Calculated properties

[r2SCAN] Al3Cs3OSe5 (space group P-1, no. 2), (100) surface plane: surface energy = 0.11 J/m2
[r2SCAN] Co3Na3Ge4O14 (space group Cm, no. 8), temperature: 300: lattice thermal conductivity in its best direction at 300 K by the Boltzmann equation in r2SCAN = 12.90 W/(m K), mean lattice thermal conductivity with one isotope of each element at 300 K by the Boltzmann equation in r2SCAN = 8.75 W/(m K), share of the heat-carrying phonons' scattering that is by four-phonon collisions at 300 K by the Boltzmann equation in r2SCAN = 13.2 %, free path beyond which half of the heat is carried at 300 K by the Boltzmann equation in r2SCAN = 25.0 nm, lattice thermal conductivity along a at 300 K by the Boltzmann equation in r2SCAN = 11.23 W/(m K), lattice thermal conductivity along b at 300 K by the Boltzmann equation in r2SCAN = 12.90 W/(m K)
[r2SCAN] boron oxide (B2O3) (space group I213, no. 199): volume = 43.7 Å³/atom [measured: B2O3 (P3121): volume 9.05 Å³/atom (diffraction)]
[r2SCAN] KTaB2O6 (space group R-3, no. 148), (0001) surface plane, alternative slab cut (remark: may be polar): surface energy = 0.98 J/m2
[r2SCAN] Al3PdO6H2 (space group P-3m1, no. 164): formation energy = -2.38 eV/atom
[r2SCAN+U] Mg6CoO8 (space group Fm-3m): bulk modulus = 154 GPa
[PBE0] TaZrLaO6 (space group P312, no. 149): volume = 14.4 Å³/atom
[a fit to the RPA's screening (on r2SCAN's bands)] cubic zirconium vanadate (space group Pa-3, no. 205): inverse range of the screening = 1.17 Å⁻¹
[r2SCAN] Mg3Au4Zn (space group P4/mmm): density = 11.31 g/cm³, energy above competing phases = 4 meV/atom, cohesive energy = 3.05 eV/atom, states at Fermi level = 0.25 per eV per atom
[r2SCAN] Y3Al3Cr2O12 (space group Ia-3d): volume = 11.2 Å³/atom
[HSE06] CsTeO2F (space group Cm): calculated band gap = 3.21 eV
[r2SCAN+rVV10] zirconium molybdate (ZrMo2O8) (space group C2/m, no. 12): density = 4.35 g/cm³, energy above competing phases = 26 meV/atom, cohesive energy = 6.25 eV/atom [measured: ZrMo2O8 (monoclinic, C2/c): density 4.771 g/cm³ (powder, X-ray density, X-ray diffraction)]